First-principles data

Ag2Bi2ZrO4Se2 [I4/mmm] was studied in rev-vdW-DF2, where its theoretical smallest direct gap equals 1.085 eV. CrRu2Ir6 [C2/m] was studied in LDA, where its density of states within about 0.2 eV of the Fermi level equals 0.921 states/eV per atom. Ta5C3As2 [R-3m] (in the Ta5C3P2 lattice) was studied in HSE12s, where its density of states within about 0.2 eV of the Fermi level equals 0.273 states/eV per atom. Within GAM, Mg4STe3 [P3m1] is found to have a volume of 32.1 Å³ per atom. Within HSE06@PBE, a nanosheet of antimony(III) sulfide (-0.8% uniaxial strain along the shortest lattice vector) is found to have a theoretical smallest direct gap of 2.243 eV. Within EAM (force field), Co4Pd3Ni [Immm] is found to have a volume of 12.7 Å³ per atom. Fe5GaPb2 [I4/mmm] was studied in PET-OMat-S (machine-learned potential), where its formation energy equals 0.44 eV per atom. HfSn2 [Cmcm] (applied [001]–[010] shear of +3%) was studied in PBEsol, where its reflectance at 589 nm equals 58.70 %, its refractive index at 589 nm equals 4.052, its extinction coefficient at 589 nm equals 3.704, its refractive index at 193 nm equals 0.888 and its extinction coefficient at 193 nm equals 2.821. InAlO3 [R3c] (-2% (10-10) biaxial strain) was studied in QSGW, where its theoretical smallest direct gap equals 5.507 eV. Within HSE06, CrAsSe4 [C2/m] (up-up-down spin configuration) is found to have a theoretical band gap of 0.00 eV. C8H10 [Pbca] (-3% (100) biaxial strain) was studied in HSE06+D3, where its lattice constant b equals 16.06 Å, its density equals 1.066 g/cm³, its mean distance to the nearest neighbour equals 1.100 Å, its shortest distance from C to its first shell of neighbours equals 1.066 Å and its longest distance from C to its first shell of neighbours equals 1.202 Å. When C8H10 (Pbca) is measured, a = 5.953, b = 16.743, c = 7.059 Å (150 K, diffraction, on the paper's own axes). Au5Zn3 [P4/mmm] (+1.5% biaxial strain in the (001) plane) was studied in PBEsol, where its density of states within about 0.2 eV of the Fermi level equals 0.236 states/eV per atom, its energy relative to the unstrained cell equals 2.259 meV/atom and its mean in-plane stress, positive in tension equals 1.800 GPa. Within PBEsol, Mn5Pt [Cmmm] is found to have a volume of 11.7 Å³ per atom. CaLaIrAu [Amm2] was studied in r2SCAN, where its density of states within about 0.2 eV of the Fermi level equals 0.468 states/eV per atom and its mean Fermi velocity equals 4.781 10⁵ m/s. Within HSE06, NbSn4S8Se2 [P3m1] is found to have a density of states within about 0.4 eV of the Fermi level of 0.114 states/eV per atom. In3Ga2As3Sb2 [I-4m2] (-2.4% [100] uniaxial strain) was studied in TM, where its volume equals 27.9 Å³ per atom. Nb12MoW3 [I4/mmm] (-0.5% (001) biaxial strain) was studied in r2SCAN, where its density of states within about 0.4 eV of the Fermi level equals 1.071 states/eV per atom, its energy relative to the unstrained cell equals 1.058 meV/atom and its mean in-plane stress, positive in tension equals -1.616 GPa. C4H6N2S2Sn [Pmmn] was studied in HISS, where its theoretical band gap equals 5.54 eV. Pb3STe2 [Immm] (+3% biaxial strain in the (010) plane, other dimensions held) was studied in LDA, where its theoretical smallest direct gap equals 0.436 eV. Within GW (G0W0 from PBE), rubidium perrhenate [I4_1/a] (+3% biaxial strain in (100), no Poisson relaxation) is found to have a theoretical smallest direct gap of 7.345 eV. AgZnNbO4 [I-4] was studied in HSE06, where its theoretical band gap equals 3.72 eV. Within PBEsol, Ag2ZnSiTe4 [I-4] is found to have a density of 5.909 g/cm³, a mean distance to the nearest neighbour of 2.600 Å, a lattice constant a of 6.220 Å, a lattice constant c of 11.91 Å and a mean distance from the Ag site to its 4 nearest neighbours of 2.734 Å. Within r2SCAN+rVV10, W2CoNiSi2 [R-3m] is found to have a density of states within about 0.2 eV of the Fermi level of 0.688 states/eV per atom. Within vdW-DF-cx, CaPbZn2O2S2 [P3m1] is found to have a volume of 18.3 Å³ per atom. Within r2SCAN, Y5Mo2O12 [C2/m] (+3% [100] uniaxial strain) is found to have a largest spin moment on one atom of 0.340 μB, an energy relative to the unstrained cell of 8.234 meV/atom and a uniaxial stress, positive in tension of 6.857 GPa. Fe2Rh8Zn2SnPb3 [I4/mmm] (-1.6% [001] uniaxial strain) was studied in PBEsol, where its density of states within about 0.4 eV of the Fermi level equals 0.734 states/eV per atom, its spin polarisation near the Fermi level equals -57.27 %, its largest spin moment on one atom equals 3.172 μB, its energy relative to the unstrained cell equals 1.353 meV/atom and its uniaxial stress, positive in tension equals -1.467 GPa. MoZr3Se6Te2 [P3m1] (at 4.5 GPa) was studied in r2SCAN+rVV10, where its volume equals 23.1 Å³ per atom. Within HSE06+D3, C5H5FIN [P21/m] (at 4.5 GPa) is found to have a longest distance from C to its first shell of neighbours of 1.363 Å and a change in volume of -23.15 %. Fe2PtNiSi4 [Amm2] was studied in r2SCAN, where its volume equals 12.2 Å³ per atom. Within PET-OMat-S (machine-learned potential), SrPdNiAl5 [Imm2] is found to have a formation energy of -0.54 eV per atom. Co5NiSi6 [C2/m] was studied in MACE-MPA-0 (machine-learned potential), where its bulk modulus equals 249 GPa. Within PBEsol, hcp copper [P6_3/mmc] is found to have an elastic Debye temperature of 370.6 K. In the lab, Cu (phase not stated) shows a Debye temperature of 343 K (low temperature limit).